Calculated properties

HSE06@PBE gives a sheet of WSeTe a calculated minimum direct band gap of 2.097 eV.
r2SCAN+rVV10 gives a sheet of Ge₂Sb₂S₅ (bilayer, parallel stacking, S over Sb) an ionization potential of 5.44 eV.
HSE06@PBE gives AlGaN₂ (P3m1) (SL with (m, n) = (4, 4)) a calculated band-gap energy of 3.54 eV.
DFT-PBEsol predicts that a sheet of PbCl₂ (bilayer, parallel stacking, Cl over Pb) has an ionization potential of 7.30 eV.
DFT-PBEsol predicts that PrTaTe (P4/nmm) has a ρ_calc of 10.65 g/cm3, an average nearest-neighbor distance ⟨dNN⟩ of 2.954 Å, a lattice parameter a of 4.191 Å, a c-axis length of 7.975 Å and an average nearest-neighbor distance around Ta (CN = 8) of 2.934 Å.
DFT-PBE gives CoNiSi2Ge2 (R3m) (2 + 2 superlattice) a calculated band-gap energy of 0.00 eV.
PW91 predicts that GdC (Fm-3m) has a total magnetic moment per atom of 3.62 μB per atom.
DFT-PBE gives ZrTaSi2 (Pmn21) (remark: doubtful: it includes the strain energy of another functional's geometry) an E_form of -0.66 eV atom⁻¹.
r2SCAN+D3(BJ) predicts that SrCaH₄ (P4/mmm) (SL with (m, n) = (1, 1)) has an effective mass of electrons of 0.53 m_0.
DFT-PBEsol gives ScGaAlN3 (I4mm) a ρ_calc of 5.204 g/cm3, an average nearest-neighbor distance ⟨dNN⟩ of 2.029 Å, a lattice parameter a of 3.049 Å, a c-axis length of 12.61 Å and an average nearest-neighbor distance around Ga (CN = 6) of 2.140 Å.
DFT-PBE predicts that Mg₃P₂ (Pn3̄m) has a hole effective mass (harmonic mean over directions) of 0.617 m_0.
DFT (LDA) predicts that a sheet of VSSe (bilayer, 180° twist, Se on top of Se) (remark: doubtful) has a workfunction of 5.63 eV.
r2SCAN+D4 gives In2MgZnSi2N6 (P1) (2 + 2 superlattice) (remark: doubtful) a hole effective mass (harmonic mean over directions) of 0.954 m_0.
PBEsol+D3 predicts that a sheet of Ce₂TeI₂ has a calculated band-gap energy of 0.00 eV.
PET-MAD-S 1.6+D3(BJ) (machine-learned potential) predicts that a sheet of CuI (bilayer, 180° twist, I on top of I) has a bilayer E_bind per unit area of 0.204 J/m2.
Experimentally, SrTiO3 (Pm-3m) has an electron mass of 1.8 mₑ (roughly, a density-of-states mass, at light doping, below 9 K, from the electronic specific heat, on Nb-doped single crystals). DFT (r2SCAN) predicts that cubic SrTiO₃ has an effective mass of electrons of 0.60 m_0.